DFT results

Within GGA-PBE, B2 ruthenium aluminide (Pm3̄m) is found to have an elastic stiffness c33 of 317 GPa, an elastic stiffness c44 of 124 GPa and an elastic stiffness c66 of 124 GPa.
Within B3LYP, Heusler-type trimanganese silicide is found to have a heat of formation of 0.0 eV/atom. In experiments on it, the formation enthalpy is -137 kJ/mol (298 K).
ErFeO3 (Pnma) was studied in DFT-LDA, where its a equals 5.429 Å, its b-axis length equals 7.163 Å and its unit-cell edge length c equals 4.939 Å. Experiment gives it a = 5.593, b = 7.602, c = 5.269 Å (295 K, powder XRD, on the paper's own axes).
monoclinic germanium phosphide was studied in r2SCAN meta-GGA, where its V/N equals 23 Å^3/atom. When it is measured, the volume is 20.75 Å³/atom (90 K, diffraction).
monoclinic copper(II) fluoride was studied in r²SCAN+rVV10 (remark: in its own antiferromagnetic order), where its total magnetic moment per atom equals 0.0 μ_B/atom.
rhombohedral antimony (R3̄m) was studied in rVV10, where its shear modulus (isotropic average) equals 22.6 GPa, its aggregate Young's modulus equals 55.8 GPa, its ν (polycrystalline) equals 0.236, its elastic stiffness c11 equals 86.3 GPa, its elastic stiffness c12 equals 22.6 GPa and its elastic stiffness c13 equals 21.4 GPa. In the lab, Sb (R-3m) shows a shear modulus of 20 GPa (trigonal), a Young's modulus of 78 GPa (rhombohedral), a Poisson's ratio of 0.25 (α-As type), a C11 of 101 GPa (trigonal, single crystal, 298 K), a C12 of 34.5 GPa (single crystal, 295 K) and a C13 of 29.2 GPa (single crystal, 295 K).
Within BLYP, bismuth telluroiodide (P3m1) (remark: it relaxed far from the starting structure; the highest of several in any direction) is found to have a ν_LO(Γ) of 136 cm⁻¹.
Pb2O3 (P21/c) (on the r2SCAN structure) was studied in DD-r²SCANH with spin-orbit coupling, where its theoretical energy band gap equals 2.3 eV.
MnPSe3 (R-3) was studied in revPBE+D3 (remark: D3 may have made this false), where its heat of formation equals -0.3 eV/atom.
rhombohedral perovskite cesium germanium chloride was studied in HSE06 hybrid DFT, where its theoretical smallest valence-to-conduction band separation at the same k-point equals 3.11 eV.
Pd2Si (P-62m) (on the r2SCAN structure) was studied in RPA, where its heat of formation equals -0.7 eV/atom. When it is measured, the formation enthalpy is -240 kJ/mol (298 K).
Mo₃Mn₂O₈ (P6₃mc) was studied in r2SCAN meta-GGA, where its total magnetic moment per atom equals 0.0 μ_B/atom.
zinc-blende ZnSe (F-43m) (on the r2SCAN structure) was studied in G₀W₀@r²SCAN, plus r²SCAN's shift by spin-orbit coupling, where its theoretical smallest valence-to-conduction band separation at the same k-point equals 2.64 eV. Experimentally, ZnSe (F-43m) has a band gap of 2.7 eV (zincblende, 298 K).
Within rev-vdW-DF2, Hg₃Se₂Br₂ (C2/m) is found to have an a of 17.608 Å, a b-axis length of 9.359 Å, a unit-cell edge length c of 10.002 Å and a crystallographic angle β of 90.62 degrees. Measurements on it find a = 17.529, b = 9.408, c = 9.775 Å (on the paper's own axes).
filled skutterudite Os₄CeP₁₂ was studied in PBE+D3, where its elastic stiffness c33 equals 363 GPa, its elastic stiffness c44 equals 122 GPa and its elastic stiffness c66 equals 122 GPa.
Within r2SCAN meta-GGA, cubic ceria (remark: of the electrons alone, at long wavelengths) is found to have a refraction index of 2.63 and a birefringence δ of 0.000. When it is measured, the refractive index is 2.4.
Within PBE+D3, Fe₂Ge₃ (P4̄c2) is found to have a V/N of 13 Å^3/atom.
Al₂₀Ti₂La (Fd3̄m) was studied in optB86b-vdW, where its V/N equals 17 Å^3/atom. Experimentally, it has a volume of 17.52 Å³/atom (298 K, diffraction).
Within BEEF-vdW, hauerite (manganese disulfide) (Pa3̄) (remark: in its own antiferromagnetic order) is found to have a total magnetic moment per atom of 0.0 μ_B/atom.
face-centered cubic nickel was studied in r²SCAN+D3, where its compression modulus equals 229 GPa. Experiment gives it a bulk modulus of 186 GPa (fcc).
MnCu₆La₄S₁₀ (P1̄) was studied in HSE06 hybrid DFT, where its V/N equals 19 Å^3/atom. When MnCu6La4S10 (P-1) is measured, the volume is 19.36 Å³/atom (diffraction).
Within RPBE, ScNi2 (Fd-3m) is found to have a μ_spin(Sc) of 0.00 μ_B and a μ_spin(Ni) of 0.00 μ_B.
Within GGA-PBE, antifluorite Li2Se (Fm-3m) is found to have a heat of formation of -1.3 eV/atom. When it is measured, the formation enthalpy is -420.1 kJ/mol (298 K).
Within B3LYP, TmFeO3 (Pnma) is found to have a static k value of 31.